## ZrPt₃Ge₂Si₂ [Pm, no. 6], at the lattice parameters of ZrNi₃Ge₂Si₂
AM05 results
average DOS within approximately ±0.2 eV of the Fermi level: 0.413 states/eV per atom

## In₃BN₂P₂ [P3m1, no. 156], (0001) in-plane biaxial strain of -3.6%
TPSS results
average DOS within approximately ±0.2 eV of the Fermi level: 0.136 states/eV per atom

## FeCo3Pd [P-1]
r2SCAN results
magnetization M: 1.73 Bohr magnetons per atom

## cubic K2TeBr6 [Fm-3m], -2% uniaxial strain along [001]
rSCAN results
computed VBM–CBM gap: 2.13 eV
expt.: unstrained K2TeBr6 (P21/c): optical gap = 2.17 eV (optical)

## MoIr [Pnma, no. 62]
PBEsol results
atomic volume: 14.6 Å³ per atom
expt.: MoIr (Pmma): volume = 14.64 Å³/atom (diffraction)

## Hg₆SSe₂Te₃ [Pmm2, no. 25], at the lattice parameters of Cd₆SSe₂Te₃
PBEsol results
arithmetic mean of the Voigt and Reuss shear moduli: 11.28 GPa
E_Hill: 31.56 GPa
Poisson's ratio (Voigt–Reuss–Hill average): 0.398
isotropic aggregate V_P: 2.874 km/s
speed of sound (shear waves, polycrystal): 1.181 km/s
θ_D^el: 127.5 K

## MnAu₃Ga [P2₁/m, no. 11], in the ferromagnetic phase
HSE06 results
formation energy per atom: -0.27 eV atom⁻¹

## rutile-type ZrO₂
N12 results
atomic volume: 12.6 Å³ per atom
expt.: ZrO2 (P21/c): volume = 11.88 Å³/atom (diffraction)

## YGaSnSi [P4/mmm, no. 123], at the lattice parameters of YGaSiGe
r2SCAN results
average DOS within approximately ±0.2 eV of the Fermi level: 0.409 states/eV per atom

## GdSc₂ZnN [P4/mmm, no. 123], pressure: 2.5 GPa
LDA+U results
magnetization M: 1.49 Bohr magnetons per atom

## TiCo6Ge6 [P6/mmm]
PBEsol results
formation energy per atom: -0.37 eV atom⁻¹

## hexagonal Be₃N₂, (0001) in-plane biaxial strain of +3%
HSE06 results
computed VBM–CBM gap: 4.76 eV
expt.: Be3N2 (Ia-3): band gap = 3.8 eV (film, ellipsometry)